Calculated properties

Crystal  Space group  Theory  Computed maximum bandgap in the neighbourhood of the Fermi energy [eV]  Computed gap between the highest occupied and lowest unoccupied levels [eV]  expt.
beta-KP2SbSe6  -  PBE0  3.305  3.305  -
CdI2  P-3m1, no. 164  HSE06+D3(BJ)  3.202  3.202  CdI2 (4-layer polytype, P-3m1): band gap = 3.1 eV (film, 150 nm, 295 K, optical absorption)